Simulation summary

With HSE06, we obtain for Sn3Be3Se4Te2 (P3m1) an electron effective mass m* of 0.53 m_e.

Calculations on InGaS2Se (Cmc21) (-0.75% uniaxial strain along [010]) with MVS yield a theoretical direct gap E_g,dir of 2.784 eV.

Calculations on Pd2Ni (I4/mmm) (uniaxial strain ∥ [001]: +3%) with BLYP yield a net spin moment of 0.45 μB/atom.

Calculations on Zr3S2Se4 (P-3m1) (+2% biaxial strain in the (0001) plane, other dimensions held) with rVV10+SOC yield an energy relative to the unstrained structure of 8.432 meV per atom and an average in-plane stress (tensile positive) of 2.581 GPa.

Calculations on Zn4AsPN6 (Cm) (biaxially strained by +2% in the (010) plane, cell otherwise fixed) with HSE03 yield a theoretical direct gap E_g,dir of 3.384 eV.

With PBEsol, we obtain for W5Ti3 (Pm) a D(E) averaged from about 0.2 eV below to about 0.2 eV above E_F of 1.004 states/eV per atom, a G_Hill of 69.52 GPa, a Hill Young's modulus E_H of 189.7 GPa, a Poisson's ratio (Voigt–Reuss–Hill average) of 0.364, a polycrystalline longitudinal sound velocity of 4.846 km s⁻¹ and a polycrystalline shear wave velocity of 2.238 km s⁻¹.

Calculations on Ti2GaN (P63/mmc) with HSE06 yield a D(E) averaged from about 0.2 eV below to about 0.2 eV above E_F of 0.322 states/eV per atom.

Calculations on Rb2ZrClI2Br3 (Fmm2) with PBEsol yield a V/N of 35.7 Å³/atom.

With LDA, we obtain for YAlGa (P-6m2) (remark: doubtful: it relaxed to a cell whose proportions differ from the given one's by over 8%) a lowest optical-branch frequency at the BZ center (negative for an imaginary mode) of 87.02 1/cm.

Calculations on InGaB2As3Sb (Cm) with PBEsol yield a formation energy per atom of 0.13 eV atom⁻¹.

With r2SCAN, we obtain for AgCuIn2Te4 (I-42m) (+2% (001) biaxial strain) (remark: without LO-TO splitting) an ω_max(Γ) of 168 1/cm.

With LDA, we obtain for MoPtS2Se2 (P-6m2) a D(E) averaged from about 0.2 eV below to about 0.2 eV above E_F of 0.530 states/eV per atom.

With HSE06, we obtain for ordered Ba0.5Sr0.5Ca2P2 (C2/m) a V/N of 29.8 Å³/atom.

With HSE12s, we obtain for Ta2ZrN3 (Ima2) a theoretical electronic band gap of 0.00 eV.

With MACE-MPA-0 (machine-learned potential), we obtain for Au2Cu2SnIn (I4mm) a G_Hill of 20.51 GPa, a Hill Young's modulus E_H of 56.70 GPa, a c11 of 99.69 GPa, a c12 of 62.18 GPa, a c13 of 71.60 GPa and a c33 of 121.8 GPa.

Calculations on SrCa5Te6 (C2/m) with MACE-MPA-0 (machine-learned potential) yield a bulk elastic modulus of 34 GPa.

Calculations on zinc-blende AlSb with AM05 yield a theoretical electronic band gap of 1.29 eV. As measured, it has a band gap of 1.6 eV.

With LDA, we obtain for Ba2RuGaO6 (Fm-3m) (remark: not the ground state) a largest local spin magnetic moment μ_spin of 1.473 Bohr magnetons.

Calculations on Ta5W (P2/m) with PBEsol yield a theoretical electronic band gap of 0.00 eV.

Calculations on SrGeCl6 (Fm-3m) with HSE06 yield a V/N of 34.8 Å³/atom.

With SevenNet-l3i5 (machine-learned potential), we obtain for BaWF6 (Fm-3m) (+1% uniaxial strain along [001]) a V/N of 24.9 Å³/atom.

Calculations on Pb4CdS5 (R-3m) with PBEsol yield a formation energy per atom of -0.55 eV atom⁻¹.

With TM, we obtain for KNbO3 (R-3) a V/N of 15.1 Å³/atom. Experiment gives KNbO3 (P4mm) a volume of 12.98 Å³/atom (diffraction).

Calculations on SnGeSi2O8 (P2/m) with r²SCAN+rVV10 yield a theoretical electronic band gap of 3.46 eV.

With r2SCAN, we obtain for ScIn3S6 (R3) a formation energy per atom of -1.11 eV atom⁻¹.

Calculations on K2CdThTe3S (Pm) with PBEsol yield an average high-frequency dielectric constant of 6.212 and a direction-averaged n(0) of 2.492.

With HSE06, we obtain for BaPtGaSn2 (Imm2) a V/N of 25.4 Å³/atom.

With PET-MAD-S 1.6 (machine-learned potential), we obtain for V2W3N5 (P-6m2) a lowest optical-branch frequency at the BZ center (negative for an imaginary mode) of 70.39 1/cm.

Calculations on ScSbSe3 (P21/m) with WC yield a directionally averaged hole effective mass (harmonic mean) of 0.429 m_e.

Calculations on CuVO3 (Cmcm) with HSE06 yield a lowest optical-branch frequency at the BZ center (negative for an imaginary mode) of -72.36 1/cm.

With PBEsol, we obtain for Y3Sc2In2N7 (I4/mmm) (remark: doubtful: the cell is unstable against strain in DFT) a c11 of 342.4 GPa, a c12 of 80.53 GPa, a c13 of 105.6 GPa, a c33 of 333.4 GPa and a c44 of -31.14 GPa.

Calculations on BaTeS2 (P4mm) with PBEsol yield a V/N of 27.2 Å³/atom.